First-principles data

| Crystal | Symmetry | Case | Theory | Remark | Theoretical smallest direct gap [eV] | experiment |
|---|---|---|---|---|---|---|
| Ta2O5 (110) surface | Cmmm | slab thickness = 11.1 Å | GGA-PBE | - | 2.816 | bulk Ta2O5 (Amm2): band gap = 4.0 eV (powder, diffuse reflectance) |
| BaSeO3 (010) surface | P21/m | slab thickness = 11.3 Å | HSE06@PBE | - | 4.916 | - |
| Bi2Te3 | R-3m | - | r2SCAN+rVV10 | - | 0.671 | smallest direct gap = 0.18 eV |
| B2CSe | R3m | 2D sheet, 4-layer slab | LDA | doubtful: the gap is so narrow that the bands may be crossed or inverted | 2.729 | - |
| LiNbO3 | - | slab model of the (10-11) surface, around 9 angstroms thick, outermost oxygen swapped out for sulfur | HSE06@PBE | - | 3.947 | - |
| ordered In0.5Ga0.5Te | Pm | 2D sheet, 2-layer slab | PBE+D3(BJ) | - | 0.930 | - |
| GeSi2 | C2/m | - | PBE0@PBE | - | 2.293 | - |
| NaInF4 | R-3m | (11-20) surface, 5.8 Å film | HSE06@PBE | - | 6.668 | - |
| LaYO3 (010) surface | P21/m | slab thickness = 7.5 Å | GGA-PBEsol | - | 3.198 | - |
| Ga2CS (11-20) surface | R3m | slab thickness = 8.8 Å | PBE+D3(BJ) | - | 0.673 | - |
| K4PtPd | R-3m | - | GGA-PBEsol | - | 0.908 | - |
| In2AlN3 | - | (100) film, about 10 Å thick (on the ordered crystal's own axes), with Sc for the outermost In | GGA-PBE | - | 1.402 | - |
| rutile-type ZrO2 (100) surface | - | slab thickness = 9.7 Å | HSE | - | 5.694 | bulk ZrO2 (monoclinic, P21/c): smallest direct gap = 5.3 eV (electron energy loss spectroscopy) |
| Zn2As3I (001) surface | C2/c | slab thickness = 3.9 Å | HSE06@PBE | - | 2.141 | - |
| rock salt LiCl (001) surface | Fm-3m | slab thickness = 7.7 Å | HSE06@PBE | - | 7.111 | bulk LiCl (rock salt, Fm-3m): band gap = 9.4 eV (mostly low-temperature values) |
| BiSbTe3 | C2/m | 2D sheet, 1L | HSE | - | 1.365 | - |
| ordered Mo0.25W0.75S2 | R3m | - | r²SCAN | - | 1.861 | Mo0.25W0.75S2 (alloy, P63/mmc): optical gap = 1.9 eV (1 layer, reflectance contrast at room temperature) |
| ordered Hf0.5Zr0.5SSe | Cm | 2D sheet, 3-layer slab | HSE06@PBE | - | 1.354 | - |
| GeSe2 (110) surface | I-42d | slab thickness = 10.7 Å | HSE06@PBE | - | 2.340 | bulk GeSe2 (P21/c): band gap = 2.5 eV (crystalline) |
| CsInI2 | P-3m1 | - | GGA-PBE | - | 2.562 | - |
| NaLuO2 (001) surface | I41/amd | slab thickness = 10.1 Å | GGA-PBE | - | 2.915 | - |
| ordered GeS0.5Se0.5 | Pmc21 | - | HSE | doubtful: the k-mesh, or the interpolation on it, may be too coarse | 1.925 | GeS0.5Se0.5 (alloy, Pnma): smallest direct gap = 1.38 eV (polarised absorption and photoreflectance) |
| thortveitite-type In2Si2O7 (110) surface | - | slab thickness = 10.4 Å | HSE06@PBE | - | 4.351 | - |
| ordered In0.4Ga0.6As (11-20) surface | R3m | slab thickness = 4.1 Å | GGA-PBEsol | - | 1.699 | In0.4Ga0.6As (alloy, F-43m): band gap = 0.9 eV (polycrystal, direct, n-type, extrapolated to 0 K, optical absorption) |
| ZnSiO3 (001) surface | C2/m | slab thickness = 11.0 Å | LDA | - | 2.855 | - |
| anticotunnite Na2S (001) surface | - | slab thickness = 16.6 Å | HSE06@PBE | - | 2.905 | - |
| AlSb (110) surface | - | slab thickness = 4.4 Å | RPBE | - | 1.619 | bulk AlSb (zincblende, F-43m): smallest direct gap = 2.22 eV (298 K, electroreflectance) |
| ilmenite-type MgSnO3 (11-20) surface | - | slab thickness = 5.3 Å | HSE | - | 3.524 | - |
| ordered Ge0.5Si0.5O2 | P21/c | - | HSEsol | - | 4.642 | - |
| GaSb (110) surface | - | slab thickness = 4.3 Å | GGA-PBEsol | - | 1.260 | bulk GaSb (zincblende, F-43m): band gap = 0.81 eV (4 K) |
| Ga3NAs2 (11-20) surface | P3m1 | slab thickness = 5.6 Å | PBEsol+D3(BJ) | - | 0.727 | - |
| InN (110) surface | F-43m | slab thickness = 10.7 Å | HSE | - | 1.036 | bulk InN (zincblende, F-43m): band gap = 0.61 eV (direct) |